Calculated properties

CaLaPTe (R3m) by LDA -> calculated minimum direct band gap 1.163 eV
RbPbCl3 (R-3, No. 148) by evGW0@r2SCAN -> calculated minimum direct band gap 6.049 eV
Bi2Se2Te (Pm, No. 6) by EV93 -> calculated minimum direct band gap 0.736 eV [observed: Bi2Se2Te (alloy, R-3m): band gap = 0.25 eV (ARPES at 10-80 K)]
Cu2ZrSe2Te (Imm2) by HSE06 -> calculated minimum direct band gap 1.189 eV
C40 CrSi2 (P6222, No. 180), (0001) biaxial strain, ε = -1.5% by LC-ωPBE -> calculated minimum direct band gap 6.188 eV [observed: unstrained CrSi2 (P6222): smallest direct gap = 0.67 eV (optical absorption)]
WMo2S2Se4 (Cm, No. 8), (001) biaxial strain, ε = -1.2% by GFN1-xTB (tight binding) (remark: doubtful: it relaxed to a cell whose proportions differ from the given one's by over 8%) -> calculated minimum direct band gap 1.502 eV
KLiNb2Se6 (R3, No. 146) by DD-r2SCANH -> calculated minimum direct band gap 1.466 eV
C6HCl2N3O6 (C2, No. 5) by r2SCAN+rVV10 -> calculated minimum direct band gap 2.982 eV
MgHg5SeTe5 (P3m1, No. 156) by SCAN0 -> calculated minimum direct band gap 0.757 eV
Sn2PtS6 (P-3m1, No. 164) by DD-RSH-CAM -> calculated minimum direct band gap 2.355 eV
MgZn2O3 (P3m1, No. 156) by GW (G0W0@r2SCAN) -> calculated minimum direct band gap 3.094 eV [observed: MgZn2O3 (alloy, P63mc): band gap = 3.99 eV (film, optical transmission)]
C18Br2F10N2S2 (P21/c, No. 14), 2 GPa by r2SCAN+D3(BJ)-ATM -> calculated minimum direct band gap 2.075 eV
BeCd6Te7 (R3, No. 146) by HSEsol -> calculated minimum direct band gap 1.810 eV
KP3O8 (C2/m) by AM05 -> calculated minimum direct band gap 4.784 eV
Bi4Te4SeS (P2/m, No. 10), -2.25% strain along [010], no Poisson relaxation by PBEsol0 -> calculated minimum direct band gap 1.376 eV
Na2TiN2 (P-3m1, No. 164), cell parameters taken from Cu2TiN2 by HSE06 -> calculated minimum direct band gap 0.642 eV, ν (Hill average) 0.269, vL (polycrystal) 7.495 km s⁻¹, transverse elastic wave velocity in the polycrystal 4.214 km s⁻¹, Debye temperature from elastic constants 644.1 K
zircon-type ScPO4 (I41/amd, No. 141), [100] axis strained uniaxially by +2.4% by LDA -> calculated minimum direct band gap 4.668 eV
FrK2Au3Sb2 (R-3m) by PBEsol -> calculated minimum direct band gap 0.907 eV
Ag3SO4F (P-43m, No. 215), (001) biaxial strain, ε = -1.2% by r²SCAN -> calculated minimum direct band gap 2.175 eV
MgCd2Te3 (Cc, No. 9) by HSE06 -> calculated minimum direct band gap 2.087 eV, harmonic average of the effective mass of holes over crystal directions 0.299 mₑ
Cu2InGaS4 (I-42m, No. 121) by LDA (remark: doubtful: the gap is so narrow that the bands may be crossed or inverted) -> calculated minimum direct band gap 0.138 eV
C8H24In2N2 (P21/c), on the lattice of C8H24Al2N2 by DD-RSH-CAM -> calculated minimum direct band gap 7.448 eV
AuAlS2 (I-42d, No. 122) by revM06 -> calculated minimum direct band gap 3.693 eV
MgAg2ZrSe4 (I-4, No. 82) by HSE12s -> calculated minimum direct band gap 3.053 eV, harmonic average of the effective mass of holes over crystal directions 1.130 mₑ, GH 10.91 GPa, Hill-averaged Young's modulus 30.32 GPa, C11 55.46 GPa, C12 39.63 GPa